Calculated properties

When cubic BaTiO3 in Pm-3m is calculated with GGA-PBEsol, the V/N is 13 Å³ per atom. When BaTiO3 (Pm-3m) is measured, the volume is 12.87 Å³/atom (diffraction).

We ran revPBE+D3(BJ) on AgAu3O8 in Amm2 (on the lattice of AgCu3O8) and found that its average DOS within approximately ±0.4 eV of the Fermi level is 0.487 states/eV per atom.

We ran GGA-PBEsol on monoclinic Ge1 Mo1 Ni1 Si1 in P2_1/m and found that its average DOS within approximately ±0.2 eV of the Fermi level is 0.447 states/eV per atom.

When monoclinic O6 Sr2 Te1 Zn1 in C2/m (+1.5% biaxial strain parallel to (001)) is calculated with HSE06@PBE, the calculated minimum vertical band gap is 3.074 eV. Experiment gives unstrained O6 Sr2 Te1 Zn1 (C2/m) a band gap of 4.14 eV (powder, 298 K, diffuse reflectance).

We ran vdW-DF-cx on orthorhombic Cd3 Se2 Te2 Zn1 in Amm2 (uniaxially strained by -3.6% along [001], zero transverse strain) and found that its electron effective mass m* is 0.07 m₀.

We ran PBE+D3(BJ) on tetragonal Mn4 Se1 Te3 in P4mm (remark: not the ground state) and found that its V/N is 20 Å³ per atom.

When Ge5SnN8 in Pm (-0.5% biaxial strain in the (100) plane) is calculated with GGA-PBE, the electron effective mass m* is 0.20 m₀.

We ran PBE+U on orthorhombic Cd1 Cr2 Fe1 O6 in Pmc2_1 and found that its V/N is 11 Å³ per atom.

We ran GGA-PBE on tetragonal K2 Mo1 O6 Ti1 in P4/mmm and found that its average DOS within approximately ±0.2 eV of the Fermi level is 0.098 states/eV per atom.

When trigonal Al1 Ba1 H1 Si1 in P3m1 (-1.6% biaxial strain parallel to (0001)) is calculated with GGA-PBEsol, the softest optical mode frequency at q = 0 (negative if unstable) is 145.7 cm-1.

We ran RPBE on rhombohedral La1 O3 Rh1 in R-3c and found that its calculated minimum vertical band gap is 0.760 eV. Measurements on La1 O3 Rh1 (perovskite, Pnma) find a band gap of 1.6 eV (approximate value).

We ran LDA on monoclinic Cd6 S3 Se2 Te1 in Cm (uniaxial strain ε = +1% along [100]) and found that its E_strain is 0.342 meV/atom and its applied uniaxial stress (σ > 0 for tension) is 0.483 GPa.

We ran PBE+D3(BJ) on tetragonal Ag1 Li1 Se1 in P4/nmm (+1% biaxial strain parallel to (001)) and found that its V/N is 18 Å³ per atom.

When tetragonal Ge1 Se4 Sn1 in I-4 (+1.5% biaxial strain parallel to (001)) is calculated with GGA-PBE, the calculated minimum vertical band gap is 1.429 eV.

We ran LDA (VWN) on MnSn2 in I4/mcm (-2.25% biaxial strain in the (100) plane) and found that its calculated bandgap energy is 0.0 eV.

When fluorite-type CoSi2 is calculated with rSCAN (remark: without LO-TO splitting), the highest-frequency Γ mode without LO–TO splitting is 348 cm-1.

When trigonal Mo1 S2 Se2 W1 in P-3m1 (uniaxial strain ε = -1% along [1-100]) is calculated with GFN1-xTB (tight binding) (remark: doubtful: it relaxed to a cell whose proportions differ from the given one's by over 8%), the V/N is 18 Å³ per atom.

When monoclinic Ge1 Mn1 S2 in C2/m (lattice fixed to that of MnSnS2) is calculated with LDA, the largest atomic spin magnetic moment is 4.460 μ_B.

We ran rSCAN on CuAlCr4S8 in F-43m (remark: doubtful: it includes the strain energy of another functional's geometry) and found that its ΔE_f is -1.1 eV per atom.

When rhombohedral Ba1 S2 Zr1 in R-3m (uniaxial strain ε = +2.25% along [1-100]) is calculated with GGA-PBE, the average DOS within approximately ±0.2 eV of the Fermi level is 0.510 states/eV per atom, the average band velocity magnitude at E_F is 3.685 10⁵ m/s, the E_strain is 2.186 meV/atom and the applied uniaxial stress (σ > 0 for tension) is 1.452 GPa.

We ran PBE+D3(BJ) on rhombohedral Mo1 S1 Te1 in R3m (pressurized to 4 GPa) and found that its relative change in volume ΔV/V_0 is -5.667 %.

When tetragonal Ge1 Hf1 N8 Si4 in I-4 is calculated with GGA-PBEsol, the calculated minimum vertical band gap is 2.509 eV.

We ran EAM (force field) on PtAl7 in Pmmm and found that its K_0 is 85 GPa.

When tetragonal Fe4 S3 Te1 in P4mm (+1% biaxial strain parallel to (001)) is calculated with vdW-DF, the magnetic moment is 0.0 Bohr magnetons per atom.